Simulation summary

| crystal | space group | case | theory | cell volume per atom [Å³/atom] | lab value |
|---|---|---|---|---|---|
| α-quartz SiO₂ | - | - | non-SCC DFTB (tight binding) | 12.3 | volume = 12.56 Å³/atom (diffraction) |
| ordered In₀.₂₅Ga₀.₇₅N | P3m1 | +1% biaxial strain in the (0001) plane | GFN1-xTB (tight binding) | 14.1 | - |
| InAlN2 | Pmn21 | - | SevenNet-l3i5+D3(BJ) (machine-learned potential) | 12.8 | - |
| TiPtSi | F4̄3m | - | revPBE | 17.4 | - |
| rutile-type RuO₂ | - | - | GGA-PBEsol | 10.3 | volume = 10.45 Å³/atom (diffraction) |
| La₂AsF₂Cl | P4mm | - | PET-MAD-S 1.6 (machine-learned potential) | 20.4 | - |
| Sn₂PtS₄Se₂ | P3m1 | at 2 GPa | optB88-vdW | 22.0 | - |
| Sn₄C₃Ge | R3m | - | rev-vdW-DF2 | 19.0 | - |
| Sc₂CdSnO₆ | P6̄m2 | - | MACE-MPA-0+D3(BJ) (machine-learned potential) | 13.3 | - |
| ordered AlP₀.₇₅As₀.₂₅ | Pm | -1.5% biaxial strain in the (100) plane | GFN1-xTB (tight binding) | 21.0 | - |
| antifluorite Li₂Te | Fm3̄m | +0.75% uniaxial strain along [001] | GGA-PBE | 23.1 | unstrained Li2Te (Fm-3m): volume = 22.93 Å³/atom (diffraction) |
| Ni2SiO4 | Fd-3m | +1.2% biaxial strain in the (111) plane | rigid-ion Morse (force field) | 9.6 | unstrained Ni2SiO4 (Fd-3m): volume = 9.30 Å³/atom (296 K, diffraction) |
| CrMoO₆ | Cmmm | - | GGA-PBE | 14.1 | - |
| wurtzite BeO | - | - | GGA-PBE | 7.0 | volume = 6.90 Å³/atom (diffraction) |
| Ta₂Nb₂WC₅ | Imm2 | - | GGA-PBE | 11.1 | - |
| rutile TiO₂ | - | - | GGA-PBE | 10.7 | volume = 10.40 Å³/atom (diffraction) |